We ran DFT (r2SCAN) on Ir2CuAl4 (space group R-3m, no. 166) and found that its E_form is -0.8 eV/atom.

We ran DFT (r2SCAN) on NiCuGaAl (space group F-43m) and found that its near-Fermi-level density of states (DOS, window half-width ≈ 0.2 eV) is 0.218 states/eV per atom and its mean Fermi velocity ⟨v_F⟩ is 11.01 10⁵ m/s.

We ran r2SCAN+D3(BJ) on CH4N2Se (space group P-421m) and found that its atomic volume is 14 Å³ per atom.

We ran DFT (LDA) on W3ZrS8 (space group P-6m2, no. 187) and found that its elastic stiffness c33 is 75.30 GPa, its elastic stiffness c44 is 17.20 GPa and its polycrystalline Poisson's ratio ν (Hill average) is 0.258.

When CsMnFeO6 (space group P-31c, no. 163) is calculated with hybrid DFT (HSE06) (remark: not the ground state), the largest local spin magnetic moment μ_spin is 2.885 μB.

We ran PBEsol+DMFT on NbS2H (space group R3m, no. 160) and found that its max. long-lived d moment (PM state) is 0.064 μB and its largest instantaneous d-shell moment m_inst is 1.643 μB.

We ran DFT-PBEsol on SrNiBr6 (space group R-3) and found that its E_form is -1.0 eV/atom.

When wurtzite cadmium sulfide is calculated with DFT (r2SCAN), the electron effective mass m* is 0.16 m_e. In experiments on it, the electron mass is 0.205 m_e (wurtzite, single crystal, exciton magneto-absorption).

When LaY3Zn3Ga (space group R3m, no. 160) (R3m order with 50% unlike pairs) is calculated with DFT (r2SCAN), the near-Fermi-level density of states (DOS, window half-width ≈ 0.4 eV) is 0.762 states/eV per atom.

When CrC (space group Fm-3m) (-1% biaxial strain in the (001) plane) is calculated with DFT (r2SCAN) (remark: doubtful), the atomic volume is 9 Å³ per atom.

When Y4InS3 (space group I4/mmm) is calculated with hybrid DFT (HSE06), the elastic stiffness c33 is 195.0 GPa, the elastic stiffness c44 is 33.88 GPa, the polycrystalline Poisson's ratio ν (Hill average) is 0.241, the isotropic aggregate V_P is 5.347 km/s, the transverse acoustic velocity v_T in polycrystalline form is 3.122 km/s and the elastic Debye temperature θ_D is 360.9 K.

When MnCoF6 (space group R-3) is calculated with DFT (r2SCAN) (remark: not the ground state), the electron effective mass m* is 3.51 m_e.

When UNi2P2 (space group I4/mmm, no. 139) is calculated with HISS, the net spin moment is 0.5 μB per atom.

We ran r2SCAN+D3(BJ) on C20H8Cl4N2 (space group P21/c) (at 1 GPa) and found that its computed E_gap is 0.4 eV.

We ran DFT-PBEsol on MnSn6 (space group Cmcm) (at 3 GPa) and found that its net spin moment is 0.4 μB per atom.

We ran DFT (r2SCAN) on Fe2Co2Cu5Au3 (space group Cm, no. 8) (-0.5% biaxial strain in the (001) plane) and found that its computed E_gap is 0.0 eV.

When 1T-niobium ditelluride (space group P-3m1, no. 164) is calculated with DFT (LDA), the near-Fermi-level density of states (DOS, window half-width ≈ 0.2 eV) is 0.684 states/eV per atom and the mean Fermi velocity ⟨v_F⟩ is 4.221 10⁵ m/s.

When SnMoS2Te2 (space group P-6m2, no. 187) is calculated with rev-vdW-DF2, the density ρ is 6.253 g cm⁻³, the average nearest-neighbor distance is 2.687 Å, the lattice constant a is 3.581 Å, the c lattice constant is 12.77 Å and the average Sn-site bond length (6 nearest neighbors) is 2.634 Å.

We ran optB86b-vdW on Au3Zn (space group Immm, no. 71) and found that its atomic volume is 17 Å³ per atom. When Au3Zn (Cmce) is measured, the volume is 16.26 Å³/atom (diffraction).

We ran PET-OMat-S (machine-learned potential) on Pt3Pd4 (space group R3, no. 146) and found that its E_form is 0.0 eV/atom.

When CsRbPtH4 (space group I-4m2, no. 119) is calculated with PET-OMAD-S (machine-learned potential), the atomic volume is 22 Å³ per atom.

When NbMoSe4 (space group Pm, no. 6) is calculated with DFT (LDA) (remark: doubtful: it includes the strain energy of another functional's geometry), the E_form is -0.8 eV/atom.

When Pt2ZnPb2 (space group P-3m1, no. 164) is calculated with DFT (LDA), the bulk modulus B is 83 GPa.

When C3H3BrN2O3 (space group P2_1/m, no. 11) is calculated with HSE06+D3, the computed direct gap E_g,dir is 4.314 eV.

When ZnPo (space group F-43m) is calculated with SCAN+rVV10, the atomic volume is 30 Å³ per atom. In the lab, it shows a volume of 31.39 Å³/atom (diffraction).

We ran MACE-MPA-0+D3(BJ) (machine-learned potential) on Sc3GaAl4N8 (space group Cm, no. 8) (+2% biaxial strain in the (010) plane, other dimensions held) and found that its E_strain is 10.41 meV per atom and its average in-plane stress (tensile positive) is 6.755 GPa.

When indium antimonide-I (-1.6% biaxial strain in the (110) plane) is calculated with hybrid DFT (HSE06), the computed direct gap E_g,dir is 0.405 eV, the E_strain is 5.790 meV per atom and the average in-plane stress (tensile positive) is -1.546 GPa. In the lab, unstrained InSb (zinc blende, F-43m) shows a band gap of 0.17 eV (300 K, FTIR transmittance).

When Al5N3O3 (space group Pmm2, no. 25) is calculated with DFT-PBEsol, the E_form is -2.1 eV/atom.

We ran EAM (force field) on Co4Mo3 (space group I4/mmm, no. 139) (remark: doubtful: it relaxed to a cell whose proportions differ from the given one's by over 8%) and found that its lowest zone-center optical phonon frequency (negative if imaginary) is 92.42 cm-1.

When Sn3Si3N8 (space group C2) is calculated with PET-OMat-S+D3(BJ) (machine-learned potential), the lowest zone-center optical phonon frequency (negative if imaginary) is 90.80 cm-1.

When PtIrGeSi (space group Pm, no. 6) (-1.5% biaxial strain in the (010) plane) is calculated with rev-vdW-DF2, the near-Fermi-level density of states (DOS, window half-width ≈ 0.2 eV) is 0.164 states/eV per atom, the E_strain is 6.778 meV per atom and the average in-plane stress (tensile positive) is -4.759 GPa.

When NiCo4Ge2 (space group R-3m, no. 166) is calculated with HISS, the computed E_gap is 0.0 eV.